Simulation summary

1. LaPS (space group P21/m): PBE atomic volume 23.3 Å³ per atom
2. triclinic Hf7O11N2 (space group P1, triclinic): r²SCAN+rVV10 atomic volume 11.3 Å³ per atom
3. trigonal EuTiNb2N4 (space group P-3m1, trigonal): HSE06 atomic volume 11.2 Å³ per atom
4. orthorhombic BaCoF4 (space group Cmc21, orthorhombic): r²SCAN+U atomic volume 14.9 Å³ per atom; vs experimental value: volume 15.11 Å³/atom (296 K, diffraction)
5. monoclinic DySI (space group P21/c, monoclinic): r2SCAN atomic volume 28.4 Å³ per atom
6. hexagonal TiPbB (space group P63/mmc, hexagonal), treated as non-magnetic: r2SCAN atomic volume 17.3 Å³ per atom
7. rhombohedral tungsten sulfoselenide (WSeS) (space group R3m, rhombohedral): rev-vdW-DF2 atomic volume 19.3 Å³ per atom
8. orthorhombic potassium metatitanate (K2TiO3) (space group Cmcm, orthorhombic): HSE06 atomic volume 16.0 Å³ per atom
9. monoclinic Na2CoFe2O5 (space group P21, monoclinic): r2SCAN atomic volume 12.9 Å³ per atom
10. cubic Ba2TmPaO6 (space group Fm-3m, cubic): r2SCAN atomic volume 16.7 Å³ per atom
11. tetragonal Li2RuF6 (space group P42/mnm, tetragonal): r2SCAN atomic volume 10.7 Å³ per atom
12. tetragonal YOsBe (space group P4/nmm, tetragonal), treated as non-magnetic: PBE atomic volume 18.2 Å³ per atom